DFT results

- tungstenite (S<sub>2</sub>W) (space group P6<sub>3</sub>/mmc), sheet, 3 layers: rev-vdW-DF2 ionization potential 5.43 eV [experiment: S2W (R3m): ionisation energy = 5.74 eV (film, 1 layer)]
- 2H-Si<sub>0.5</sub>Ge<sub>0.5</sub> (11-20) surface, 9.8 Å film, hydrogen-capped: DFT (PBEsol) ionization potential 4.58 eV
- TiSiO4 (space group Cmmm), (010) surface, 9.5 Å film: LDA+U ionization potential 7.62 eV
- rock-salt CaO (110) surface (space group Fm-3m), 5.1 Å film: DFT (PBE) ionization potential 3.28 eV
- rhombohedral Hf<sub>2</sub>Se<sub>6</sub>Zr (space group R-3), sheet, 1 layer: PBE+D3(BJ) ionization potential 5.48 eV
- Sn2SeTe (space group R-3m), (11-20) surface, 8.7 Å film: HSEsol ionization potential 4.80 eV
- trigonal HgMg<sub>3</sub>S<sub>2</sub>Se<sub>2</sub> (11-20) surface (space group P3m1), 10.4 Å film: DFT (LDA) ionization potential 6.06 eV
- LaYO3 (space group P21/m), (010) surface, 3.7 Å film: HSE06@PBE ionization potential 5.73 eV
- orthorhombic ordered Sn<sub>0.25</sub>Ge<sub>0.75</sub> (100) surface (space group Pmn2<sub>1</sub>), 8.4 Å film, hydrogen-capped: DFT (LDA) ionization potential 4.80 eV
- w-BN (11-20) surface (space group P6<sub>3</sub>mc), 5.1 Å film: HSE06@PBE ionization potential 7.47 eV
- MoS<sub>6</sub>W<sub>2</sub>, neutral sulfur-site vacancy (V<sub>S</sub>) (next to 2 Mo and 1 W) in a sheet, 27-atom cell: DFT (PBE) ionization potential 5.65 eV
- AgGaNBr (space group R3m), (11-20) surface, 8.3 Å film: hybrid DFT (HSE06) ionization potential 6.94 eV